Computed values

Task: estimate the PBE+D3(BJ) result for InNbP$_{2}$I$_{2}$ in P2/m, #10 (at 4.5 GPa).
Answer: longest distance from Nb to its first shell of neighbours 2.426 Å and change in volume -9.433 %

Q: What does GFN1-xTB (tight binding) give for monoclinic Ga$_{2}$O$_{3}$ (-1% uniaxial strain along [010])?
A: The energy relative to the unstrained cell is 0.579 meV/atom and the uniaxial stress, positive in tension is -1.617 GPa.

Task: estimate the PBE+D3(BJ) result for NbWS3Te in P3m1 (+3% biaxial strain in the (0001) plane).
Answer: volume 20.0 Å³/atom

Task: estimate the PBE+U result for EuFe$_{2}$Al$_{10}$ intermetallic in Cmcm, #63.
Answer: net magnetic moment 0.00 μB/atom

As measured, unstrained CdS (F-43m) has a volume of 24.81 Å³/atom (diffraction).
Q: What does PET-OMat-S (machine-learned potential) give for CdS in P3m1 (-1.5% biaxial strain in the (0001) plane)?
A: The volume is 25.7 Å³/atom.

Task: estimate the PBE+U result for MgEuAg intermetallic in Pnma, #62.
Answer: net magnetic moment 2.42 μB/atom

Task: estimate the PBEsol result for Zr4CN3 in Pm-3m (+2.4% biaxial strain in the (001) plane).
Answer: volume 12.5 Å³/atom

Q: What does PBE+D3(BJ) give for CaHg$_{2}$SnO$_{5}$ (calcium mercury tin oxide) in P3m1, #156?
A: The volume is 13.6 Å³/atom.

Task: estimate the PBEsol result for ordered Zr$_{0.4}$Ti$_{0.6}$ in R$\bar{3}$m, #166.
Answer: volume 18.6 Å³/atom

Q: What does PBE give for In2Al4AsPSb4 in P3m1?
A: The volume is 29.3 Å³/atom.

Task: estimate the PBEsol result for Zn3SSeTe in Imm2 (remark: doubtful).
Answer: mean electronic relative permittivity 7.691 and long-wavelength refractive index (mean over directions) 2.773

Task: estimate the PET-OMat-S (machine-learned potential) result for TiFePdSi$_{2}$ (titanium iron palladium silicide) in I$\bar{4}$m2, #119.
Answer: lowest optical phonon at the zone centre (negative if imaginary) 117.4 cm⁻¹